First-principles data

chalcopyrite CdGeP2, -2% biaxial strain in the (110) plane
functional: HSE06
lattice parameter a: 5.748 Å
lattice parameter c: 10.62 Å
crystal density: 4.678 g/cm3
average nearest-neighbor distance: 2.366 Å
smallest first-neighbour distance of germanium: 2.311 Å
distance from germanium to the furthest atom in its first coordination sphere: 2.325 Å
expt.: unstrained CdGeP2 (I-42d): a = 5.74 Å; unstrained CdGeP2 (chalcopyrite, I-42d): density 4.48 g/cm³

Li3SbSe4 (I-42m), on the lattice of Li3SbS4
functional: PBEsol
orientationally averaged electronic relative permittivity εr,∞: 6.752
directionally averaged long-wavelength refractive index: 2.598

Fr2LuAgBr6 (Fm-3m), -0.75% uniaxial strain along [110]
functional: HSE06
theoretical band gap: 4.26 eV

rhombohedral BiFeO3 (R3c)
functional: HSE06
remark: without LO-TO splitting
top zone-centre optical mode: 675 cm⁻¹
expt.: highest zone-centre phonon 525 cm⁻¹ (rhombohedral R3c, bulk sample, E mode, Raman spectroscopy)

In2Hf2O7 (C2/m)
functional: MACE-MPA-0 (machine-learned potential)
average volume per atom: 15.6 Å³ per atom

SnMoS4 (R3m)
functional: r²SCAN+D3(BJ)
formation energy per atom: -0.57 eV atom⁻¹

Ag2TiCl6 (R-3), on the lattice of Ag2ZrCl6
functional: r²SCAN
remark: without LO-TO splitting
top zone-centre optical mode: 313 cm⁻¹

Al5P2As3 (R3m)
functional: r²SCAN+rVV10
conduction-band effective mass: 0.32 m0

ZnSnP2 (P-4m2), at 8 GPa
functional: PBEsol
lowest optical-branch frequency at the BZ center (negative for an imaginary mode): 56.86 cm⁻¹
mean phonon thermal conductivity κph at a temperature of 300 K: 42.45 W/m·K
phonon thermal conductivity κph in the plane normal to c at 300 K: 44.05 W/m·K
c-axis phonon thermal conductivity κph at T = 300 K: 39.27 W/m·K
κl,avg (300 K, no isotope scattering): 48.92 W/m·K
expt.: ZnSnP2 (I-42d) at ambient pressure: thermal conductivity 4.2 W/(m K) (polycrystal, 300 K, flash thermal diffusivity)

SrZnSi (P63/mmc)
functional: PET-OMat-S (machine-learned potential)
average volume per atom: 24.3 Å³ per atom

Na3TlI4 (Cmmm)
functional: LDA
bulk modulus B0: 21 GPa

AuZn2Ga (P4/mmm)
functional: r²SCAN+SOC
theoretical band gap: 0.00 eV

SnI2 (P3m1)
functional: GW (G0W0 from PBEsol)
theoretical band gap: 2.55 eV
expt.: SnI2 (C2/m): optical gap 2.57 eV (the direct exciton band, at 13 K, by polarised reflectivity, on a single crystal)

YNbSe4 (C2/c), -2% biaxial strain in the (010) plane
functional: r²SCAN
near-Fermi-level density of states (DOS, window half-width ≈ 0.4 eV): 0.083 states/eV per atom
E_strain: 8.437 meV/atom
average in-plane stress (σxx + σyy)/2 (tensile > 0): -2.735 GPa

MgCdSi2As4 (I-4), +1.2% uniaxial strain along [110]
functional: r²SCAN
lattice parameter c: 10.74 Å
crystal density: 4.306 g/cm3
average nearest-neighbor distance: 2.430 Å
smallest first-neighbour distance of magnesium: 2.612 Å
distance from magnesium to the furthest atom in its first coordination sphere: 2.622 Å
mean transverse strain ε_trans: -0.396 %

Y4Au3Cd (P4/mmm)
functional: vdW-DF3-opt1
near-Fermi-level density of states (DOS, window half-width ≈ 0.2 eV): 0.701 states/eV per atom

Hf3SSe5 (P3m1)
functional: DSH
theoretical band gap: 1.28 eV

Ge2C (I-4m2), on the lattice of Si2C
functional: r²SCAN
average nearest-neighbor distance: 1.998 Å
avg. 1NN shell distance (Ge site): 2.047 Å

InGa3P3Sb (P3m1)
functional: LDA
average volume per atom: 23.0 Å³ per atom

PtAl4Ga (P4/mmm)
functional: HSE06
remark: without LO-TO splitting
top zone-centre optical mode: 325 cm⁻¹

AgCu2I4 (P-42m), +1.2% biaxial strain in the (001) plane
functional: optPBE-vdW
remark: doubtful: the average over energy may be far from the value at the Fermi level itself, and can even change the other way
near-Fermi-level density of states (DOS, window half-width ≈ 0.2 eV): 0.792 states/eV per atom

AuCd2AlSe4 (I-42m)
functional: r²SCAN
average volume per atom: 26.5 Å³ per atom

MgLu2SiO6 (R-3)
functional: MACE-MPA-0 (machine-learned potential)
remark: without LO-TO splitting
top zone-centre optical mode: 690 cm⁻¹

ScCo2Pb (Fm-3m)
functional: HSE06
remark: doubtful
average volume per atom: 17.1 Å³ per atom